Computed values

Q: What does DFT (r2SCAN) give for LaNbS4 (P2/c)?
A: The mass per unit volume is 4.209 g/cm³, the average nearest-neighbor distance ⟨dNN⟩ is 2.479 Å, the a-axis length is 6.447 Å, the cell length b is 6.772 Å, the c-axis lattice parameter is 6.691 Å and the conventional unit cell angle β is 103.4 deg.

Task: estimate the hybrid DFT (HSE06) result for AuNbF6 (Fm-3m).
Answer: enthalpy of formation -2.5 eV/atom

Task: estimate the PET-OMAD-S (machine-learned potential) result for Ca4SeTe3 (Cmmm, orthorhombic) (remark: without LO-TO splitting).
Answer: highest Γ-point phonon frequency 239 cm^-1

Task: estimate the r2SCAN+D3(BJ) result for TiZrTe4 (C2/m, monoclinic).
Answer: cell volume per atom 29 Å³ per atom

Q: What does DFT (r2SCAN) give for PtRhCaO6 (P312, trigonal)?
A: The mass per unit volume is 6.272 g/cm³, the average nearest-neighbor distance ⟨dNN⟩ is 1.996 Å, the a-axis length is 5.180 Å, the c-axis lattice parameter is 4.946 Å and the Rh-site bond length averaged over the 6 nearest neighbours is 1.946 Å.

Task: estimate the r2SCAN+D3(BJ) result for Zr2SSeTe2 (P3m1) (+1.6% uniaxial strain along [11-20]).
Answer: average Poisson strain -0.483 %

Task: estimate the MACE-MPA-0 (machine-learned potential) result for CaBa3Si8 (R32, rhombohedral).
Answer: enthalpy of formation -0.3 eV/atom

Task: estimate the PBEsol on HSE06 bands + spin-orbit coupling result for Zn3S2Se (I-4m2, tetragonal) (remark: doubtful).
Answer: μh,ab (300 K) 64.53 cm²/Vs, μh along c at 300 K 44.09 cm²/Vs, average hole mobility in the strained plane at 300 K 54.31 cm²/Vs and mobility of holes along the normal to the strained plane at T = 300 K 64.53 cm²/Vs

Q: What does DFT (PBEsol) give for Hg3BeS4 (I-42m, tetragonal) ((001) biaxial strain, ε = +1%) (remark: without LO-TO splitting)?
A: The highest Γ-point phonon frequency is 497 cm^-1.

Q: What does rVV10 give for SnHfSe4 (P-3m1, trigonal) ((2+2) SL)?
A: The orientation-averaged phonon thermal conductivity at 300 K is 4.041 W/m-K, the phonon thermal conductivity κph in the plane normal to c at 300 K is 5.697 W/m-K and the lattice thermal conductivity (κxx + κyy + κzz)/3 at 300 K with one isotope per element is 4.089 W/m-K.

Task: estimate the PET-MAD-S 1.6 (machine-learned potential) result for Ga2TiMg (P4/mmm, tetragonal).
Answer: enthalpy of formation -0.3 eV/atom

Task: estimate the DFT-LDA result for MoTa5CN5 (P3m1, trigonal).
Answer: density of states within about 0.4 eV of the Fermi energy 0.247 states/eV per atom

Task: estimate the CHGNet 0.3.0 (machine-learned potential) result for Cd3S2Se (Immm, orthorhombic) (remark: without LO-TO splitting).
Answer: highest Γ-point phonon frequency 184 cm^-1

Task: estimate the DFT (PBEsol) result for PbCdSn2S4 (C2/m).
Answer: calculated electronic band gap 0.3 eV

Q: What does BLYP give for ZnIrTaMg (F-43m, cubic)?
A: The minimum optical phonon frequency ω_min at the Γ point (imaginary modes negative) is 106.2 cm^-1.

Task: estimate the DFT-LDA result for Ga4AlSb5 (I-4).
Answer: bulk modulus B0 56 GPa

Q: What does DFT (PBEsol) give for Zn2Si2P3Sb (C2, monoclinic) (remark: doubtful)?
A: The static dielectric constant ε0 is 14.

Q: What does SCAN give for RhPt2Al3 (P4/mmm)?
A: The cell volume per atom is 14 Å³ per atom.

Q: What does HSE12 give for YAu2In2 (I4/mmm)?
A: The calculated electronic band gap is 0.0 eV.

As measured, CuYOSe (P4/nmm) at ambient pressure has a = 3.881, c = 8.743 Å.
Q: What does hybrid DFT (HSE06) give for CuYOSe (P4/nmm, tetragonal) (at 5 GPa)?
A: The a-axis length is 3.827 Å, the c-axis lattice parameter is 8.542 Å, the mass per unit volume is 6.568 g/cm³ and the average nearest-neighbor distance ⟨dNN⟩ is 2.346 Å.

Q: What does DFT (PBEsol) give for HfGeO4 (Pmn2_1, orthorhombic) (remark: without LO-TO splitting)?
A: The highest Γ-point phonon frequency is 799 cm^-1.

In the lab, SnS2 (berndtite (beta), P-3m1) shows a density of 4.46 g/cm³.
Q: What does DFT (r2SCAN) give for SnS2 (Pbca, orthorhombic)?
A: The mass per unit volume is 4.617 g/cm³, the average nearest-neighbor distance ⟨dNN⟩ is 2.511 Å, the a-axis length is 6.477 Å, the cell length b is 6.855 Å, the c-axis lattice parameter is 11.85 Å and the Sn-site bond length averaged over the 7 nearest neighbours is 2.766 Å.

Task: estimate the r2SCAN+rVV10 result for Ca3MoO6 (R-3).
Answer: enthalpy of formation -3.0 eV/atom

Q: What does DFT (r2SCAN) give for ThCr2Si2-type Co2SrSi2 (remark: without LO-TO splitting)?
A: The highest Γ-point phonon frequency is 401 cm^-1.